Calculations on a freestanding sheet of Mo₃Se₂S₄ with PBEsol yield an E_vac − E_CBM of 4.18 eV.
With r2SCAN, we obtain for Cd2Zn2SiGeS8 (C2/m) a volume per atom of 19.9 Å³/atom.
With PBE, we obtain for LiAg (#156) a cell parameter a of 2.932 angstrom and a c of 9.443 angstrom.
Calculations on a sheet of CuSnO2 (P4mm) (4 layers) with PBE+D3 (remark: doubtful) yield a vacuum work function of 4.99 eV.
Calculations on a neutral Ga monovacancy (V_Ga) in BaLaGaO₄ (#107) (simulation box of 35 atoms) with PBE yield a total spin magnetic moment of the cell of 2.999 Bohr magnetons and a highest spin magnetic moment among all atomic sites of 0.265 Bohr magnetons.
With PBE, we obtain for the magnesium metasilicate (100) surface (#12) (film thickness 12.6 Å) an ionization potential of 7.70 eV.
With PBE, we obtain for N substituting for O (next to 3 Mn) in Cd2Mn3O8 (P63mc) (1 in 16) a substitution energy of 3.49 eV.
Calculations on a neutral Cd antisite on the Cr site (Cd_Cr) in spinel cadmium chromium selenide (#227) (28-atom supercell, referenced to the pure elements) with PBEsol yield a formation energy E_f of 0.99 eV.
Calculations on the orthorhombic zinc silicon nitride (010) surface (#33) (film thickness 6.3 Å) with HSE06@PBE yield an E_vac − E_CBM of 3.39 eV.
Calculations on W substituting for Ta in ScTaMo4 (F-43m) (1 in 4) with PBE yield a cell parameter a of 7.487 angstrom, an average of the 16 shortest interatomic distances from the doping site of 3.129 angstrom and a change in average atomic volume of -0.587 %.
Calculations on Al incorporated on the Si sublattice (Al_Si) (site 8 of 8) in Hf₃TaTi₄Si₈ (#6) (with 12.5% aluminum) with PBEsol yield a N(E) within ~0.4 eV of EF of 0.393 states/eV per atom.
Calculations on the ordered Ta₀.₅Nb₀.₅C (11-20) surface (#166) (film thickness 9.5 Å) with PBE yield a surface energy of 3.10 J m⁻².
With r²SCAN+D3(BJ), we obtain for a neutral Al monovacancy (V_Al) (site 2 of 3) in ScAl₃O₆ (#8) (simulation box of 30 atoms) a total spin magnetic moment of the cell of 3 Bohr magnetons and a highest spin magnetic moment among all atomic sites of 0.625 Bohr magnetons.
With LDA (VWN), we obtain for Sc₂CuAl (#225) a N(E) within ~0.4 eV of EF of 0.823 states/eV per atom.
With PBE+D3(BJ), we obtain for ordered Bi₂Se₂.₅S₀.₅ (#6) a volume per atom of 27.8 Å³/atom.
With r²SCAN+rVV10, we obtain for the (11-20) surface of NiFe (P-6m2) (6.2 Å film) (remark: doubtful: it includes the strain energy of another functional's geometry) a surface energy of 2.49 J m⁻².
Calculations on a sheet of Al2TeSe with PBE (remark: doubtful) yield an ionization potential of 5.31 eV.
With PBE, we obtain for SrPb (#63) a volume per atom of 37.5 Å³/atom. As measured, SrPb (Cmcm) has a volume of 35.66 Å³/atom (diffraction).
With LDA, we obtain for Al substituting for Si in Mg2GeSiN4 (Pc) (1 in 4) (remark: doubtful) a total spin magnetic moment of the cell of 0.000 Bohr magnetons and a highest spin magnetic moment among all atomic sites of 0.000 Bohr magnetons.
With LAK, we obtain for a freestanding sheet of MgSn₃O₄ (#38) (1L nanosheet) (remark: doubtful: it includes the strain energy of another functional's geometry) an E_form of -1.70 eV/atom.
Calculations on the (100) surface of Sc2O3 (C2/m) (16.9 Å film) with PBE yield an ionization potential of 6.34 eV.
With PET-MAD-S 1.6 (machine-learned potential), we obtain for Zr incorporated on the Ca sublattice (Zr_Ca) in CaCu₅ (#191) (on 1 of 6 sublattice sites) a substitution energy of 0.50 eV.
With PBE0@PBE, we obtain for the (11-20) surface of GeSi3 (P3m1) (3.8 Å film, hydrogen-capped) an E_vac − E_CBM of 2.00 eV.
Calculations on a neutral Cd antisite on the Ga site (Cd_Ga) (site 1 of 4) in CdGa₄As₄Se (#8) (simulation box of 30 atoms) with PW91 (remark: doubtful) yield a total spin magnetic moment of the cell of 0.000 Bohr magnetons and a highest spin magnetic moment among all atomic sites of 0.000 Bohr magnetons.